Lu4PdCd (F-43m): theory against experiment

Lattice constant a: calculated: PBEsol 13.17 Å | measured: 13.386 Å (Guinier powder X-ray diffraction)